YNi5 [#191], (0001) in-plane biaxial strain of +3% by GGA-PBEsol => mean atomic volume 13.5 Å^3/atom [experimental value: unstrained YNi5 (P6/mmm): volume 13.58 Å³/atom (diffraction)]
BaFe2P2I2 [#71], uniaxial [100] strain of +1% by MACE-MPA-0 (machine-learned potential) (remark: doubtful: it relaxed to a cell whose proportions differ from the given one's by over 8%) => mean atomic volume 30.3 Å^3/atom
Lu2GaScSe6 [P-6m2] by MACE-MPA-0 (machine-learned potential) => mean atomic volume 26.7 Å^3/atom
InGaN2 [#156] by GFN1-xTB (tight binding) => mean atomic volume 15.0 Å^3/atom
Sr2PbO4-type Cd2SnO4 by MACE-MPA-0 (machine-learned potential) => mean atomic volume 13.2 Å^3/atom [experimental value: volume 12.51 Å³/atom (diffraction)]
ZrGeSi2O8 [#5], (100) in-plane biaxial strain of -3% by SevenNet-0 (machine-learned potential) => mean atomic volume 17.3 Å^3/atom
SnGe [#24], (001) in-plane biaxial strain of -2.4% by GFN1-xTB (tight binding) => mean atomic volume 27.6 Å^3/atom
B2 IrAl by GGA-PBEsol => mean atomic volume 13.4 Å^3/atom
HfSi3C3Sn [#8] by GGA-PBEsol => mean atomic volume 13.7 Å^3/atom
TaNbSe5 [I4mm] by MACE-MPA-0 (machine-learned potential) => mean atomic volume 40.5 Å^3/atom
CrN [#139], uniaxial [001] strain of +1% by GGA-PBEsol => mean atomic volume 8.5 Å^3/atom [experimental value: unstrained CrN (Fm-3m): volume 8.92 Å³/atom (diffraction)]
PdSi [P213] by MACE-MPA-0 (machine-learned potential) => mean atomic volume 14.2 Å^3/atom [experimental value: PdSi (Pnma): volume 14.51 Å³/atom (diffraction)]